Simulation summary

[HSE06 hybrid DFT] ZrGeO4 (I41/a), +1.5% biaxial strain in the (001) plane (remark: without LO-TO splitting): maximum zone-center phonon frequency (no LO-TO splitting) = 784 1/cm; vs lab value: unstrained ZrGeO4 (I41/a): highest zone-centre phonon = 802 cm⁻¹ (powder, Raman spectroscopy)
[rev-vdW-DF2] Pt2SeS (Fmmm), -2.25% axial strain in the [100] direction (remark: without LO-TO splitting): maximum zone-center phonon frequency (no LO-TO splitting) = 386 1/cm
[PET-OMAD-S (machine-learned potential)] Cd3SnTe4 (I-42m) (remark: without LO-TO splitting): maximum zone-center phonon frequency (no LO-TO splitting) = 146 1/cm
[DFT-LDA] TiSi (P4/mmm) (remark: without LO-TO splitting): maximum zone-center phonon frequency (no LO-TO splitting) = 371 1/cm
[MEAM (force field)] γ′-Co3Ti, -3.6% equibiaxial strain in (111), other strain components zero (remark: without LO-TO splitting): maximum zone-center phonon frequency (no LO-TO splitting) = 324 1/cm
[SevenNet-0 (machine-learned potential)] Sn2ZnLu (P4/nmm) (remark: without LO-TO splitting): maximum zone-center phonon frequency (no LO-TO splitting) = 137 1/cm
[r2SCAN meta-GGA] RuPb2 (I4/mcm), at 1.5 GPa (remark: without LO-TO splitting): maximum zone-center phonon frequency (no LO-TO splitting) = 179 1/cm
[r2SCAN meta-GGA] wurtzite HgSe (remark: without LO-TO splitting): maximum zone-center phonon frequency (no LO-TO splitting) = 174 1/cm; vs lab value: HgSe (F-43m): highest zone-centre phonon = 133 cm⁻¹ (90 K, Raman scattering)
[rVV10] IF3 (Cmc21) (remark: doubtful: the cell's symmetry or starting geometry may have kept it from a lower structure; without LO-TO splitting): maximum zone-center phonon frequency (no LO-TO splitting) = 538 1/cm
[DFT (PBEsol)] Pt4CrV (Pmmm) (remark: without LO-TO splitting): maximum zone-center phonon frequency (no LO-TO splitting) = 251 1/cm
[DFT (PBEsol)] SrCaSn3O8 (Cm) (remark: without LO-TO splitting): maximum zone-center phonon frequency (no LO-TO splitting) = 603 1/cm
[PET-OMat-S (machine-learned potential)] Zr3TaC2N2 (R-3m), +1.5% biaxial strain in the (0001) plane (remark: without LO-TO splitting): maximum zone-center phonon frequency (no LO-TO splitting) = 624 1/cm
[r2SCAN meta-GGA] Sn2TiHfC4 (P3m1) (remark: without LO-TO splitting): maximum zone-center phonon frequency (no LO-TO splitting) = 736 1/cm
[r2SCAN meta-GGA] Ni8W (I4/mmm) (remark: without LO-TO splitting): maximum zone-center phonon frequency (no LO-TO splitting) = 297 1/cm
[MACE-MPA-0 (machine-learned potential)] ZrNi6Al (P4/mmm) (remark: without LO-TO splitting): maximum zone-center phonon frequency (no LO-TO splitting) = 288 1/cm
[DFT (PBEsol)] Sn2InAu (P4/mmm) (remark: without LO-TO splitting): maximum zone-center phonon frequency (no LO-TO splitting) = 109 1/cm